Simulation summary

Formula, Symmetry, System, Functional, Remark, Volume [Å³/atom], experiment
NTiW2, "P4/nmm, No. 129", -, HSE06, doubtful: the cell isn't fully relaxed, 13, -
AgPdRhZr, "Pmmm, No. 47", -, PET-OMAD-S (machine-learned potential), -, 16, -
CoPtRhW, "Ama2, No. 40", 1/1 superlattice, PBEsol, -, 13, -
antiperovskite Ba3SnO, Pm-3m, -, r²SCAN, -, 33, volume 32.34 Å³/atom (diffraction)
ordered PdAl0.5Ga0.5, "P4/mmm, No. 123", 1/1 superlattice, HSE06, -, 14, -
AgAuBa2F2O4Sr2, "C2/m, No. 12", 4/4 superlattice, PBEsol, -, 20, -
BaAg2Ga, R-3m, -, PBEsol, -, 26, -
Hf3Zr3FeSe2, P31m, 2 + 2 superlattice, rVV10, -, 20, -
GeHfRu, "P-6m2, No. 187", -, r²SCAN, -, 17, -
CoIrMo2Rh2Ta2, "Pmmm, No. 47", 2/2 superlattice, PBEsol, -, 14, -
FeNb2, "I4/mmm, No. 139", -, LDA, -, 15, -
BrSbSr2, "R-3m, No. 166", -, r²SCAN, -, 37, -
CaCoGeRuSi, "P4mm, No. 99", 2/2 superlattice, PBEsol, -, 16, -
PdPtSe4, Pca21, 2 + 2 superlattice, PET-OMAD-S (machine-learned potential), -, 19, -
C6Mo2Si3V, "P3m1, No. 156", -, r²SCAN, -, 11, -
Al4Mg4SiZn, "Pmmm, No. 47", 1/1 superlattice, r²SCAN, -, 18, -